DFT results

SevenNet-0+D3(BJ) (machine-learned potential) run on LiAlSe2O8 [C2/m] finished: V/N = 11.4 Å3/atom
PET-OMat-S (machine-learned potential) run on CsCl-type MnPd (remark: not the ground state) finished: V/N = 15.2 Å3/atom [experiment: volume 15.63 Å³/atom (diffraction)]
r2SCAN run on Mg2CuGaSe4 [I-42m], uniaxial strain ε = +1.6% along [110] finished: V/N = 24.2 Å3/atom
optB86b-vdW run on ordered W0.5Mo0.5Si0.5Ge1.5 [Amm2] finished: V/N = 14.9 Å3/atom
HSE06 run on NbVAl2 [I4/mmm] finished: V/N = 15.3 Å3/atom
r2SCAN run on NaCl-type BaO finished: V/N = 21.3 Å3/atom
PBEsol run on Ir5Au [P4/mmm] finished: V/N = 14.5 Å3/atom
r2SCAN-L run on Ag3Pt5 [Amm2] finished: V/N = 16.4 Å3/atom
PET-OMAD-S (machine-learned potential) run on RbLi2SeCl [I4mm] finished: V/N = 23.6 Å3/atom
r2SCAN run on monoclinic HfO2, uniaxial strain ε = -1.2% along [100] finished: V/N = 11.3 Å3/atom [experiment: unstrained HfO2 (P21/c): volume 11.53 Å³/atom (diffraction)]
MS1 run on Sc4S [R-3m], at 0.5 GPa finished: V/N = 23.0 Å3/atom
MACE-MPA-0 (machine-learned potential) run on anti-ThCr2Si2-type Gd2BiO2, uniaxial strain ε = +0.5% along [001] finished: V/N = 21.2 Å3/atom
HISS run on Ti4Ru3Al [P4/mmm] finished: V/N = 14.4 Å3/atom
PET-OMat-S (machine-learned potential) run on HfAu4 [I4/m], uniaxial strain ε = +0.5% along [001] finished: V/N = 18.1 Å3/atom
PBEsol run on Hg3Sn2Se2Te3 [R3m] finished: V/N = 26.7 Å3/atom
MS-PBEl run on CaLa2Zn [P4/mmm], (100) biaxial strain, ε = -0.8% finished: V/N = 33.5 Å3/atom